Computed values

Formula & Space group & System & Theory & Remark & Result & observed \\
\hline
tetragonal Mg$_2$CdZnO$_4$ & P4mm, #99 & -0.8% [110] uniaxial strain & DFT-PBEsol & - & V/N 10.6 Å^3/atom & - \\
monoclinic GaAl$_5$P$_2$Sb$_4$ & Cm, #8 & - & PET-OMat-S (machine-learned potential) & - & ΔE$_f$ -0.23 eV/atom & - \\
trigonal CdSnPbBr$_6$ & P312, #149 & at 8 GPa & HSE06@PBE & - & theoretical electronic band gap 1.66 eV & - \\
GeSiO4 & Cmmm & +0.8% uniaxial strain along [100] & HSE06@PBE & - & theoretical electronic band gap 5.00 eV & - \\
tetragonal ordered Hf$_{0.25}$Zr$_{0.75}$S$_2$ & P$\bar{4}$2m, #111 & - & DFT-PBE & - & lattice parameter a 6.274 Å; c-axis lattice parameter 6.285 Å; ρ$_{calc}$ 4.757 g/cm^3; mean nearest-neighbor separation 2.544 Å; shortest S nearest-neighbour distance 2.459 Å; maximum first-shell bond length around sulfur 2.618 Å & - \\
Cs5RbBr6 & P2/m & - & WC & - & G$_H$ 10.88 GPa; E$_{VRH}$ 27.08 GPa & - \\
rhombohedral CaHfO$_2$ & R3m, #160 & at the lattice parameters of SrHfO$_2$ & DFT-PBEsol & - & theoretical electronic band gap 0.26 eV & - \\
hexagonal La2O2S & P-3m1 & - & DFT-PBE & - & lowest zone-centre optic mode frequency (negative when imaginary) 100.0 cm-1; average high-frequency dielectric constant 5.234; direction-averaged n(0) 2.288; birefringence (n$_e$ − n$_o$) 0.015 & electronic permittivity 4.67, refractive index 2.2 (hexagonal, single crystal) \\
Th2MnN3 & C2/m & - & DFT-PBEsol & - & DOS near E$_F$ (about ±0.4 eV) 0.412 states/eV per atom; largest single-site spin moment (m$_{max}$) 1.669 μB & - \\
cubic Pd$_2$Si & Fm$\bar{3}$m, #225 & - & DFT-PBE & - & lowest zone-centre optic mode frequency (negative when imaginary) 180.4 cm-1 & - \\
B2 CoGa & - & -0.8% [111] uniaxial strain & DFT-PBE & without LO-TO splitting & maximum zone-center phonon frequency (no LO-TO splitting) 240 cm-1 & - \\
rhombohedral SrAsFeReO$_6$ & R3, #146 & at the lattice parameters of SrAsFeMnO$_6$ & DFT-PBE & - & theoretical electronic band gap 0.15 eV & - \\
orthorhombic Pb$_3$SO$_6$ & Cmcm, #63 & - & rVV10 & - & theoretical minimum direct band gap 2.492 eV & - \\
thortveitite-type In2Ge2O7 & C2/m & - & revPBE & - & electron effective mass m* 0.21 m0 & - \\
cubic Pd$_2$AuAg & Fm$\bar{3}$m, #225 & at the lattice parameters of Pd$_2$AuIn & RPBE & doubtful & DOS near E$_F$ (about ±0.2 eV) 0.514 states/eV per atom; mean Fermi velocity ⟨v$_F$⟩ 3.429 10⁵ m/s & - \\
GeBi$_2$Te$_4$ & - & nanosheet, biaxially strained in plane by -0.5% & DFT-PBE & - & elastic strain energy 0.427 meV/atom; average in-plane stress (tensile positive) -0.519 N/m & - \\
IrCo2 & C2/c & -2.25% biaxial strain in the (001) plane & DFT-PBE & - & maximum first-shell bond length around cobalt 2.578 Å; strain perpendicular to the (001) plane 1.281 % & - \\
AlB2-type LuB2 & P6/mmm & -1% biaxial strain in the (0001) plane & DFT-r2SCAN & - & lattice parameter a 3.204 Å; c-axis lattice parameter 3.714 Å; ρ$_{calc}$ 9.886 g/cm^3; mean nearest-neighbor separation 2.107 Å; shortest B nearest-neighbour distance 1.850 Å; maximum first-shell bond length around boron 1.850 Å & unstrained LuB2 (AlB2 type, P6/mmm): a = 3.244 Å, density 9.76 g/cm³ (calculated from lattice constants) \\
rhombohedral GaS & R$\bar{3}$m, #166 & -1% [1$\bar{1}$00] uniaxial strain & PBE+D3(BJ) & - & average strain perpendicular to the loading direction 0.237 % & - \\
Ge3Si3N8 & Cc & -1.2% biaxial strain in the (001) plane & DFT-PBE & - & V/N 11.5 Å^3/atom & - \\
monoclinic TaNbO$_5$ & Cm, #8 & - & DFT-PBE & - & theoretical minimum direct band gap 2.881 eV & - \\
vacancy-ordered double perovskite Cs$_2$SnCl$_6$ & - & +2.4% (001) biaxial strain & GLLB-SC & doubtful & reciprocal of the direction-averaged inverse hole effective mass 2.339 m0 & - \\
Mn2AuAl & P4/mmm & - & MACE-MPA-0 (machine-learned potential) & - & V/N 14.8 Å^3/atom & - \\
hexagonal Ti$_6$GaBSb & P$\bar{6}$, #174 & at 8 GPa & DFT (LDA) & - & V/N 14.4 Å^3/atom & - \\
hexagonal ScBN$_2$ & P$\bar{6}$m2, #187 & at the lattice parameters of AlBN$_2$ & rVV10 & - & mean nearest-neighbor separation 1.664 Å; avg. NN distance at the Sc site (3 neighbors) 1.664 Å & - \\
rhombohedral ordered Al$_{0.5}$Ga$_{1.5}$O$_3$ & R3, #146 & +1.6% (10$\bar{1}$0) biaxial strain & PBE+D3 & - & reciprocal of the direction-averaged inverse hole effective mass 1.374 m0 & - \\
tetragonal MoFePtNi & P4mm, #99 & - & LAK & - & DOS near E$_F$ (about ±0.2 eV) 0.668 states/eV per atom; mean Fermi velocity ⟨v$_F$⟩ 3.845 10⁵ m/s; spin polarisation of the electronic states near the Fermi level 0.25 %; largest single-site spin moment (m$_{max}$) 3.262 μB & - \\
monoclinic SrNiGe$_2$O$_6$ & C2/c, #15 & - & PBE+U & - & net spin moment 0.00 μ_B/atom & - \\
monoclinic InGa$_5$P$_6$ & Cm, #8 & - & PET-MAD-S 1.6 (machine-learned potential) & - & V/N 21.1 Å^3/atom & - \\
CdZnSe2 & R3m & +1% biaxial strain in the (0001) plane & HSE06@PBE & - & theoretical minimum direct band gap 1.593 eV & unstrained CdZnSe2 (alloy, F-43m): band gap 2.1 eV (experimental value quoted from Adachi's 2009 compilation) \\
trigonal SnSi$_2$CGe$_2$ & P3m1, #156 & -2% (0001) biaxial strain & r2SCAN+SOC & - & elastic strain energy 11.61 meV/atom; half-trace of the in-plane stress tensor (compression negative) -4.952 GPa & - \\
rhombohedral K$_2$CaC$_2$O$_6$ & R$\bar{3}$m, #166 & (0001) biaxial strain, ε$_∥$ = -1.5%, ε$_⊥$ = 0 & DFT-PBE & - & mean nearest-neighbor separation 1.670 Å; shortest Ca nearest-neighbour distance 2.323 Å; maximum first-shell bond length around calcium 2.323 Å & - \\